Simulation summary

Formula; Space group; System; Method; Remark; Result; expt.
Sc4BSb2; I4/mmm; -3% biaxial strain in the (100) plane; HSE06; -; density of electronic states g(E) within roughly 0.2 eV on either side of the Fermi level 0.484 states/eV per atom; -
Mo3Co4Ni5; P4/mmm; uniaxial strain ∥ [110]: -1.5%; r2SCAN; -; avg. transverse strain εT 0.480 %; -
Ge3Sn2SiN8; Pm; -; r2SCAN; -; "a-axis length 8.160 Å; b-axis lattice constant 3.163 Å; c lattice constant 8.190 Å; ρ 5.304 g/cm³; mean nearest-neighbour distance 1.834 Å; conventional unit-cell parameter β 118.1 degrees"; -
InGa6Sb3As4; R3m; -; r2SCAN; -; heat of formation -0.29 eV per atom; -
CO2; P4_2/mnm; at 4 GPa; HSE06+D3; -; volume 11.8 Å³/atom; CO2 (Pa-3) at ambient pressure: volume = 14.82 Å³/atom (150 K, diffraction)
Na2SnBrI3; I4mm; -; N12; -; volume 43.3 Å³/atom; -
MnFe8Ni3; Pmmm; at 5 GPa; MEAM (force field); -; volume 11.4 Å³/atom; -
SbI2; C2/m; -; rev-vdW-DF2; -; bulk modulus B0 14 GPa; -
CrTi2HfC2N2; Cm; Cm site ordering, fraction of unlike pairs = 42%; MS1; -; calculated band-gap energy 0.00 eV; -
Co2AgSb4; R-3m; -; PET-OMat-S (machine-learned potential); -; heat of formation -0.02 eV per atom; -
Ti2MnPt2CuGa2; P-4m2; -; MACE-MPA-0 (machine-learned potential); -; "G_VRH 44.58 GPa; Hill-averaged Young's modulus 121.6 GPa; elastic stiffness c11 213.3 GPa; elastic stiffness c12 116.6 GPa; elastic stiffness c13 139.7 GPa; elastic stiffness c33 149.5 GPa"; -
Sr2AgAuBi2; P-4m2; uniaxial strain ∥ [100]: +2%; r2SCAN; -; volume 30.7 Å³/atom; -
MoRu5; Cmmm; +2% isotropic strain within the (001) plane; r2SCAN; -; "maximum distance from Ru to its first-shell neighbors 2.786 Å; strain along the (001) plane normal -2.061 %"; -
Pd4Te3SeBr8; Cm; in the unit cell of Pd4Te3SeI8; SOGGA11-X; -; calculated smallest valence-to-conduction band gap at the same k-point 2.827 eV; -
ordered W0.75Mo0.25S2; Imm2; -3% isotropic strain within the (010) plane; r2SCAN+D3(BJ); -; "reciprocal of the direction-averaged inverse hole effective mass 0.814 m0; E_strain 33.37 meV atom⁻¹; average in-plane stress (σxx + σyy)/2 (tensile > 0) -10.29 GPa"; -
MgHg2S2Se; C2; -; r2SCAN+rVV10; -; "ρ 6.686 g/cm³; mean nearest-neighbour distance 2.425 Å; a-axis length 6.838 Å; b-axis lattice constant 4.242 Å; c lattice constant 9.800 Å; conventional unit-cell parameter β 96.54 degrees"; -
H6SeSBr2; R3m; +0.5% isotropic strain within the (0001) plane; LDA; -; electron band mass 0.31 m0; -
Hf3Si; Pmmn; in the unit cell of Ti3Si; PBEsol; -; calculated band-gap energy 0.00 eV; -
C10H6F6N2O2; P-1; at 4 GPa; r2SCAN+D3(BJ); -; calculated band-gap energy 2.94 eV; -
K2Li2HfS4; C2/m; +1.12% [010]/[001] shear strain; r2SCAN; doubtful; electron band mass 0.55 m0; -
MgIrF6; R-3; -; LDA; -; "density of electronic states g(E) within roughly 0.2 eV on either side of the Fermi level 0.880 states/eV per atom; DOS spin polarization near EF -87.57 %"; -
AlBiSe; Cmc2_1; -; vdW-DF2; doubtful: it includes the strain energy of another functional's geometry; heat of formation -0.52 eV per atom; -
C3H20N4S10; Fmm2; at 1 GPa; r2SCAN+D3(BJ); -; "a-axis length 7.586 Å; b-axis lattice constant 19.19 Å; c lattice constant 12.83 Å; ρ 1.540 g/cm³; mean nearest-neighbour distance 1.281 Å; d_min(S–first shell) 1.370 Å"; -
MnFe11Ir4; Pm-3m; -0.8% isotropic strain within the (001) plane; r2SCAN; -; magnetic moment 2.44 μ_B/atom; -